Computed values

* Ga8Te2Se3S3 (space group P3m1): PET-OMat-S+D3(BJ) (machine-learned potential) atomic volume 24.5 Å3/atom
* TiO2-II (space group Pbcn): r²SCAN+rVV10 atomic volume 10.2 Å3/atom; vs expt.: TiO2 (P42/mnm): volume 10.40 Å³/atom (diffraction)
* ordered Mg$_{0.5}$Cd$_{0.5}$S$_{0.5}$Te$_{0.5}$ (space group P3m1): PBE atomic volume 29.6 Å3/atom
* B2 TiPd (space group Pm$\bar{3}$m): r²SCAN atomic volume 15.8 Å3/atom; vs expt.: volume 16.08 Å³/atom (diffraction)
* rutile germanium(IV) oxide (space group P4$_2$/mnm): rigid-ion Morse (force field) atomic volume 9.4 Å3/atom; vs expt.: volume 9.23 Å³/atom (diffraction)
* ordered Mg$_{0.8}$Cd$_{0.2}$S (space group R3m): r²SCAN atomic volume 23.2 Å3/atom
* Na$_2$AgF$_4$ (space group Cmmm): SevenNet-0 (machine-learned potential) atomic volume 16.3 Å3/atom
* Cd3S2Se (space group Cm): MACE-MPA-0 (machine-learned potential) atomic volume 27.6 Å3/atom
* Pb$_3$C$_2$Ge (space group P3m1), +3% strain applied along the [0001] axis: PBE atomic volume 24.2 Å3/atom
* Cs$_6$NiCdO$_2$ (space group P$\bar{6}$m2), under biaxial strain of -1% in the (10$\bar{1}$0) plane: PBE atomic volume 44.0 Å3/atom
* ordered Ga$_{0.75}$Al$_{0.25}$As$_{0.75}$Sb$_{0.25}$ (space group P3m1), under biaxial strain of +2.4% in the (10$\bar{1}$0) plane: PET-OMat-S (machine-learned potential) atomic volume 26.3 Å3/atom
* zinc-blende CdS (space group F-43m), +1.5% uniaxial strain along [001]: r²SCAN atomic volume 25.5 Å3/atom; vs expt.: unstrained CdS (F-43m): volume 24.81 Å³/atom (diffraction)